Calculated properties

CHGNet 0.3.0 (machine-learned potential) run on TaWTiN3 in Cm, uniaxial strain ∥ [010]: +0.5% finished: atomic volume = 10.4 Å3/atom
HSE06@PBE run on MgCdTe2 in P-4m2, uniaxial strain ∥ [001]: -1.6% finished: calculated band gap E_g = 2.08 eV
HSE run on Hf2SnS3Se3, sheet finished: calculated min. direct gap = 1.941 eV
GGA-PBE run on Sc5Ga2N7 in R-3m, (0001) plane strained biaxially by +0.5% finished: atomic volume = 11.1 Å3/atom
PBE+D3(BJ) run on W2Mo2S3Se5 in P3m1 finished: ΔE_f = -0.74 eV atom⁻¹
r²SCAN run on lithium thioantimonate (Li3SbS4) in I-43m finished: calculated density = 2.813 g/cm^3, average distance from each atom to its closest neighbor = 2.512 Å, unit-cell parameter a = 6.838 Å, average of the 4 shortest interatomic distances from the Li site = 2.814 Å
r²SCAN run on In2GaAlN4 in Cm finished: electron effective mass = 0.14 m0
r²SCAN+SOC run on Si5CGe4 in R3m finished: calculated band gap E_g = 0.00 eV
r²SCAN run on spinel nickel germanate, (001) plane strained biaxially by +1.5% finished: harmonic average of the effective mass of holes over crystal directions = 1.504 m0, largest local magnetic moment (spin contribution) = 1.661 μB, E_strained − E_unstrained = 4.006 meV atom⁻¹, mean biaxial stress (tension positive) = 4.533 GPa; vs expt.: unstrained Ni2GeO4 (spinel, Fd-3m): ordered moment 2.2 μB (for Ni, neutron diffraction)
revTPSS run on Cs2AgYI6 in Fm-3m finished: atomic volume = 43.9 Å3/atom
PET-OMat-S (machine-learned potential) run on ScInN2 in P3m1 finished: elastic tensor component C44 = 85.29 GPa
WC run on Ba3ZrTi2O9 in P4mm finished: calculated band gap E_g = 1.81 eV
PBE+D3(BJ) run on 2H-gallium(II) sulfide, uniaxial strain ∥ [1-100]: -0.75% finished: static dielectric constant κ = 8.9; vs expt.: unstrained GaS (P63/mmc): static permittivity 8.63 (average over crystal directions)
GGA-PBEsol run on MgHgSeTe in R3m (remark: doubtful: the gap is so narrow that the bands may be inverted) finished: harmonic average of the effective mass of holes over crystal directions = 0.078 m0
PET-OMAD-S+D3(BJ) (machine-learned potential) run on GaAl4P5 in Cm, +1% biaxial strain in the (001) plane finished: atomic volume = 20.1 Å3/atom
GGA-PBEsol run on ZrTa8AlC6 in P-6m2, (0001) plane strained biaxially by +1.6% finished: calculated band gap E_g = 0.00 eV
GLLB-SC run on Al4P3As in Amm2 finished: electron effective mass = 0.32 m0
LDA run on AlB7N8 in Cm (remark: doubtful: it includes the strain energy of another functional's geometry) finished: ΔE_f = -1.35 eV atom⁻¹
SCAN run on AgSb2Au in Cmmm, under 4.5 GPa finished: mean density of states in a window of roughly ±0.2 eV centred on E_F = 0.364 states/eV per atom, mean Fermi speed = 12.75 10⁵ m/s
MACE-MPA-0 (machine-learned potential) run on AgNiAl3 in R3m finished: elastic tensor component C44 = 33.98 GPa, ν (Hill average) = 0.349, isotropic aggregate V_P = 5.062 km/s, shear sound speed (polycrystalline) = 2.435 km/s, elastic Debye temperature θ_D = 327.9 K
GGA-PBEsol run on K2TaNbO6 in P4/mmm, under 4 GPa finished: volumetric change = -1.921 %
HSE run on LaPtBi in F-43m, on the lattice of LuPtBi finished: calculated min. direct gap = 0.813 eV
r²SCAN run on Nb2CAs MAX phase, (0001) plane strained biaxially by -2.4% finished: unit-cell parameter a = 3.265 Å, c lattice constant = 12.15 Å, calculated density = 8.078 g/cm^3, average distance from each atom to its closest neighbor = 2.323 Å, d_min(As–first shell) = 2.666 Å, longest As–neighbour distance in the first coordination sphere = 2.666 Å; vs expt.: unstrained Nb2CAs (MAX phase, P63/mmc): a = 3.31, c = 11.9 Å; unstrained Nb2CAs (P63/mmc): density 8.05 g/cm³
GGA-PBEsol run on barium chloride (BaCl2) in P-62m finished: softest optical mode frequency at q = 0 (negative if unstable) = 42.07 1/cm